Calculated properties

At the SevenNet-0 (machine-learned potential) level, Ag2Al5 in R-3m shows a volume of 16.9 Å³/atom. According to GGA-PBE, zirconium titanate in C2/m, No. 12 has a lattice constant a of 10.99 Å, a lattice constant b of 3.918 Å, a lattice constant c of 7.833 Å, a density of 4.286 g/cm³, a mean distance to the nearest neighbour of 1.981 Å and a β of the conventional cell of 111.0 °. Measurements on ZrTiO4 (orthorhombic, Pbcn) find a density of 5.15 g/cm³ (theoretical density from unit cell). According to HSE06@PBE, a neutral B vacancy defect (4-fold site) in BIBO (BIBO) (supercell size: 30 atoms) has a theoretical widest gap near the Fermi level of 2.407 eV, a theoretical gap between filled and empty levels of 1.548 eV, a net spin moment of the cell of 3 μB and a largest spin moment on one atom of 0.464 μB. As measured, undoped BiB3O6 (C2) has a band gap of 4.55 eV (single crystal). At the HSE06@PBE level, the (1 1 0) facet of zinc-blende gallium monoarsenide (d_slab = 22.4 Å) shows an ionization potential of 5.24 eV. In the lab, it shows an ionisation energy of 5.47 eV ((110) face).